Simulation summary

When dhcp Al [P6_3/mmc] (+2.25% [1-100]/[11-20] shear strain) is calculated with PBE, the average nearest-neighbor distance is 2.823 Å, the distance from aluminum to the closest atom in its first coordination shell is 2.823 Å and the maximum first-shell Al–neighbour separation r_max is 2.879 Å.
When Ta2WCN2 [Amm2] (+3% uniaxial strain along [010]) is calculated with PET-OMAD-S (machine-learned potential), the volume is 11.4 Å³ per atom.
When h-BN [P63/mmc] (+3% biaxial strain in the (0001) plane, other dimensions held) is calculated with vdW-DF, the average electron effective mass is 0.53 mₑ.
Experiment gives unstrained CaSe (Fm-3m) a highest zone-centre phonon of 168 cm⁻¹ (single crystal, infrared reflection). We ran PBEsol on CaSe [Fm-3m] (cell parameters taken from PbSe) (remark: without LO-TO splitting) and found that its ω_max(Γ) is 138 1/cm.